Calculated properties

Crystal & Symmetry & Theory & Volume [Å³/atom] & lab value \\
\hline
rocksalt lead monotelluride & Fm$\bar{3}$m & PBEsol & 33.3 & volume = 33.60 Å³/atom (diffraction) \\